Cs2AgVS4 [Fddd], cell and ions relaxed in r2SCAN+rVV10
functional: GLLB-SC
calculated lowest direct bandgap: 2.48 eV

NaCl-type ytterbium telluride
functional: RPBE
volume per atom: 33.0 Å3/atom
experimental value: volume = 32.31 Å³/atom (diffraction)

α-bismuth telluride
functional: B3LYP
remark: it relaxed far from the starting structure; the highest of several in any direction
longitudinal-optical (LO) phonon frequency at the Brillouin zone center: 139 cm⁻¹

CeTe3 [Cmcm]
functional: HSE06+D3
Ce spin magnetic moment ms: 1.00 μ_B

strontium hydroxide [Pnma]
functional: revTPSS
ΔEf: -1.75 eV per atom
experimental value: formation enthalpy = -228.7 kcal/mol (298 K)

PbCl2-type thorium disulfide [Pnma]
functional: GGA-PBE
volume per atom: 22.6 Å3/atom
experimental value: volume = 22.29 Å³/atom (diffraction)

lanthanum tritelluride [Cmcm]
functional: PBE+D3
ΔEf: -1.10 eV per atom

TiBe12 [I4/mmm]
functional: r²SCAN+D4
volume per atom: 8.5 Å3/atom

Li2In2GeS6 [Cc]
functional: r²SCAN+D4
volume per atom: 22.5 Å3/atom
experimental value: volume = 22.29 Å³/atom (296 K, diffraction)

LuNi [Pnma]
functional: PBE+D3
volume per atom: 18.2 Å3/atom

CdCl2-type nickel iodide [R-3m]
functional: r²SCANh
Ni spin magnetic moment ms: 1.51 μ_B
experimental value: ordered moment = 1.6 μB (for Ni, at 4.2 K)

yellow-phase CsSnI3 [Pnma]
functional: PBE0
calculated lowest direct bandgap: 3.47 eV

orthorhombic ruthenium sesquisilicide
functional: BEEF-vdW, with its ensemble's spread
ΔEf: -0.58 eV per atom

Ba5Ta4O15 [P-3m1]
functional: rVV10
volume per atom: 14.8 Å3/atom
experimental value: volume = 14.23 Å³/atom (diffraction)

Pb2(VO)3(SeO3)5 [Pnma]
functional: HSE06+D3
ΔEf: -1.43 eV per atom

orthoferrite SmFeO3 [Pnma]
functional: r²SCANh
remark: 4f moments left out
Fe spin magnetic moment ms: 3.92 μ_B
experimental value: ordered moment = 3.692 μB (single crystal, for Fe, single-crystal neutron diffraction at 300 K)

Li2ZnGe [F-43m]
functional: vdW-DF2
unit cell dimension a: 6.363 Å
experimental value: a = 6.123 Å (cubic, single crystal, 298 K, single-crystal X-ray diffraction)

beta-alumina (NaAl11O17)
functional: r²SCAN
ΔEf: -3.23 eV per atom

reedmergnerite (NaSi3BO8)
functional: AM05, Reuss's bound, as under hydrostatic pressure
K0: 60 GPa
experimental value: bulk modulus = 69.8 GPa (triclinic feldspar, B ordered in T1o, single crystal, 300 K, high-pressure single-crystal X-ray diffraction)

YbAl2 [Fd-3m]
functional: r²SCAN-L
unit cell dimension a: 7.792 Å
experimental value: a = 7.877 Å (Cu2Mg type)

K2Ca(CO3)2 [R-3m]
functional: r²SCAN+rVV10, Reuss's bound, as under hydrostatic pressure
K0: 52 GPa
experimental value: bulk modulus = 48.8 GPa (single crystal, 298 K, single-crystal synchrotron XRD in helium to 6 GPa)

orthoferrite YFeO3
functional: r²SCAN0
Fe spin magnetic moment ms: 4.06 μ_B

Ca5(PO4)3F [P63/m]
functional: PBE+D3
ΔEf: -3.08 eV per atom
experimental value: formation enthalpy = -13744 kJ/mol for Ca10(PO4)6F2 (apatite, 298.15 K)

CrB-type yttrium monosilicide
functional: optB86b-vdW
volume per atom: 21.4 Å3/atom

C16 Zr2Ni
functional: r²SCAN
volume per atom: 18.3 Å3/atom
experimental value: volume = 18.32 Å³/atom (diffraction)

UN [Fm-3m]
functional: LAK
remark: in its own antiferromagnetic order
net magnetic moment μ: 0.00 μB per atom

K2EuGeSe5 [P21/c]
functional: BLYP
remark: it relaxed far from the starting structure
volume per atom: 32.7 Å3/atom
experimental value: volume = 29.22 Å³/atom (167 K, diffraction)

hcp erbium
functional: revTPSS
shear modulus (isotropic average): 31.9 GPa
E_iso: 77.8 GPa
isotropic Poisson ratio ν: 0.221
elastic modulus C11: 88.7 GPa
elastic modulus C12: 25.6 GPa
elastic modulus C13: 23.6 GPa
experimental value: shear modulus = 28.3 GPa (hexagonal), Young's modulus = 73.26 GPa (A3 (hcp)), Poisson's ratio = 0.24 (hcp), C11 = 86.34 GPa (hexagonal, single crystal, 298 K), C12 = 30.5 GPa (hcp, single crystal, 298 K), C13 = 22.7 GPa (hcp, single crystal, 298 K, adiabatic)

scheelite-type zirconium germanate
functional: vdW-DF2
elastic modulus C33: 246 GPa
elastic modulus C44: 63.1 GPa
elastic modulus C66: 97.5 GPa

defect chalcopyrite HgGa2S4 [I-4]
functional: HSE06
volume per atom: 23.1 Å3/atom
experimental value: volume = 22.21 Å³/atom (diffraction)

CaTaO2N [Pmc21]
functional: RPBE
volume per atom: 12.9 Å3/atom

columbite-type nickel niobate
functional: optB86b-vdW
ΔEf: -2.39 eV per atom